[PBE] ordered Ge₀.₇Si₀.₃ (R3m, no. 160): ΔEf = 0.02 eV/atom
[PBEsol] cubic perovskite SrNbO3 (Pm-3m): ΔEf = -2.95 eV/atom
[PBE] lithium silver fluoride (Li₄AgF₅) (I4/mmm, no. 139) (remark: doubtful: it includes the strain energy of another functional's geometry): ΔEf = -2.43 eV/atom
[MS2] Li2MgCd (Fm-3m): ΔEf = -0.17 eV/atom
[LDA] ordered NiSi₀.₂₅Ge₀.₇₅ (Pmn2₁, no. 31): ΔEf = -0.36 eV/atom
[PET-OMat-S (machine-learned potential)] ordered Si₀.₅Ge₂.₅P₄ (Pm, no. 6): ΔEf = 0.19 eV/atom
[rev-vdW-DF2] BePbSTe (R3m, no. 160): ΔEf = -0.53 eV/atom
[rVV10] molybdenum zirconium selenide (MoZr₂Se₆) (C2/m, no. 12) (remark: not the ground state): ΔEf = -0.95 eV/atom
[PET-OMat-S (machine-learned potential)] tungsten silicide (W₂Si) (Ibam, no. 72): ΔEf = -0.14 eV/atom
[SCAN] TiTaRu2 (Fm-3m): ΔEf = -0.68 eV/atom
[SevenNet-0 (machine-learned potential)] Al₂Sc₄InGaN₈ (Cmmm, no. 65): ΔEf = -1.21 eV/atom
[revTPSS] zinc phosphide (Pn-3m, no. 224) (remark: doubtful: it includes the strain energy of another functional's geometry): ΔEf = 0.06 eV/atom [measured: Zn3P2 (P42/nmc): formation enthalpy -159 kJ/mol (298 K, relative to white phosphorus)]
[PBEsol] iron cobalt boride (FeCoB₂) (Pmc2₁, no. 26): ΔEf = -0.43 eV/atom
[PBE] Li₁₀Pr₂Fe intermetallic (Fmmm, no. 69): ΔEf = 0.18 eV/atom
[revPBE+D3(BJ)] beta-silicon nitride (P6₃/m, no. 176), initial structure: P63 (remark: doubtful: it includes the strain energy of another functional's geometry): ΔEf = -1.18 eV/atom [measured: formation enthalpy -828 kJ/mol (powder, 298.15 K, fluorine combustion calorimetry)]
[optB88-vdW] Sn₃CGe₂ (I-4m2, no. 119) (remark: doubtful: it includes the strain energy of another functional's geometry): ΔEf = 0.45 eV/atom
[MACE-MPA-0 (machine-learned potential)] CuSe (Cmcm): ΔEf = -0.15 eV/atom [measured: formation enthalpy -36.8 kJ/mol (β, 298 K)]
[PBE] Ge₂COS (Cc, no. 9): ΔEf = -0.17 eV/atom
[PBEsol] Sr₃CaHF₇ (Amm2, no. 38): ΔEf = -3.51 eV/atom
[r²SCAN+rVV10] ordered Ge₀.₂₅Si₀.₇₅ (R3, no. 146) (remark: doubtful: it includes the strain energy of another functional's geometry): ΔEf = 0.03 eV/atom
[rev-vdW-DF2] lead mercury sulfide (PbHgS₂) (Amm2, no. 38): ΔEf = -0.28 eV/atom
[PBEsol] SrCaZr2O6 (Cmmm): ΔEf = -3.37 eV/atom
[PBE] ScLuO3 (R-3c): ΔEf = -3.40 eV/atom
[PET-OMat-S (machine-learned potential)] CZTSe (Ama2, no. 40): ΔEf = -0.34 eV/atom [measured: Cu2ZnSnSe4 (I-4): formation enthalpy -392 kJ/mol (calorimetry of direct synthesis from the elements)]
[PBEsol] hafnium molybdenum nitride (Hf₄MoN₅) (R-3m, no. 166) (remark: doubtful: it includes the strain energy of another functional's geometry): ΔEf = -1.81 eV/atom
[PBE] lanthanum aluminum tantalum oxide (LaAlTa₂O₈) (C2, no. 5): ΔEf = -2.95 eV/atom
[PET-OMat-S (machine-learned potential)] Hg8SSe4Te3 (P3m1): ΔEf = -0.15 eV/atom
[PBE+U] Ni₂As₂VO₈ (P2₁/c, no. 14): ΔEf = -1.68 eV/atom
[PBE] GdBi2O4Br (P4/mmm): ΔEf = -1.99 eV/atom
[PBEsol] Fe₂PtPd₃Ni₂ intermetallic (Pmm2, no. 25): ΔEf = -0.08 eV/atom
[SevenNet-0 (machine-learned potential)] SnHfSi₂S₈ (Pmmm, no. 47): ΔEf = -0.48 eV/atom
[r2SCAN] tin monotelluride (Pnma, no. 62) (remark: doubtful: it includes the strain energy of another functional's geometry): ΔEf = -0.24 eV/atom [measured: SnTe (Fm-3m): formation enthalpy -15.04 kcal/mol]